Calculations on WNb (space group Cmmm, No. 65) (P = 6 GPa) with DFT (PBE) yield a lowest optical phonon at the zone centre (negative if imaginary) of 166.1 cm⁻¹.
Calculations on BaTiO3 (space group Amm2) (+3% uniaxial strain along [010]) with DFT (PBEsol) yield an energy relative to the unstrained cell of 6.680 meV/atom and a uniaxial stress, positive in tension of 5.523 GPa.
With DFT (PBEsol), we obtain for RuW (space group P4/mmm, No. 123) a density of states within about 0.2 eV of the Fermi level of 0.943 states/eV per atom and a mean Fermi velocity of 6.247 10⁵ m/s.
With PBE0@PBE, we obtain for a two-dimensional structure of CdBrI (both in-plane lattice constants changed by +0.8%) a calculated band gap of 4.33 eV.
Calculations on a two-dimensional structure of ordered MoSe0.5S1.5 (uniaxial strain of +1.2% parallel to the shortest primitive vector) with DFT (PBEsol) (remark: doubtful) yield a hole mass (harmonic mean over directions) of 0.589 m_e.
With PET-MAD-S 1.6 (machine-learned potential), we obtain for GeSi7 (space group P-4m2) (-2% biaxial strain in the (001) plane) (remark: without LO-TO splitting) a highest zone-center phonon of 518 cm-1.
With DFT (PBE), we obtain for PbSi6C4Ge3 (space group R3m) a volume of 15.2 Å³/atom.
Calculations on MnIn2F4 (space group I4/mmm, No. 139) with DFT (r2SCAN) yield a density of 4.964 g/cm³, a mean distance to the nearest neighbour of 2.252 Å, a lattice constant a of 4.206 Å, a lattice constant c of 13.63 Å and a mean distance from the Mn site to its 6 nearest neighbours of 2.104 Å.
Calculations on V2TiSr3O9 (space group P-3m1, No. 164) with PBE+U yield a largest spin moment on one atom of 1.780 μB.
With SevenNet-l3i5 (machine-learned potential), we obtain for SnGe3Si2N8 (space group Pm, No. 6) (remark: without LO-TO splitting) a highest zone-center phonon of 912 cm-1.
When BaRu2As2 (I4/mmm) is measured, the band gap is 0 eV (metallic, no gap). Calculations on ThCr2Si2-type BaRu2As2 (space group I4/mmm) with DFT-LDA yield a calculated band gap of 0.00 eV.
Calculations on Li2SO3 (space group Cc) with DFT-LDA yield a shear modulus (Hill average) of 32.92 GPa, a Young's modulus (Hill average) of 84.14 GPa, a Poisson's ratio (Hill average) of 0.278, a longitudinal speed of sound in a polycrystal of 6.418 km/s and a transverse speed of sound in a polycrystal of 3.559 km/s.
When unstrained AlP (zincblende, F-43m) is measured, the zone-centre TO phonon is 439.4 cm⁻¹ (single crystal). With PBE+D3(BJ), we obtain for AlP (space group F-43m, No. 216) (keeping the AlAs lattice) (remark: without LO-TO splitting) a highest zone-center phonon of 386 cm-1.
Calculations on pyrite-type PdSe2 with DFT (PBEsol) yield a density of states within about 0.4 eV of the Fermi level of 0.567 states/eV per atom.
When HAlO2 (Pmn21) is measured, the shear modulus is 145.2 GPa (single crystal, Brillouin scattering). With PBE+D3(BJ), we obtain for HAlO2 (space group Pmmn, No. 59) a shear modulus (Hill average) of 51.88 GPa, a Young's modulus (Hill average) of 129.6 GPa and an energy relative to the Pnma structure of 60.36 meV/atom.
Calculations on ordered MgTe0.25Se0.75 (space group P-43m, No. 215) with PET-OMat-S (machine-learned potential) yield a shear modulus (Hill average) of 14.26 GPa, a Young's modulus (Hill average) of 38.40 GPa, an elastic constant C11 of 53.21 GPa, an elastic constant C12 of 35.75 GPa and an elastic constant C44 of 19.82 GPa.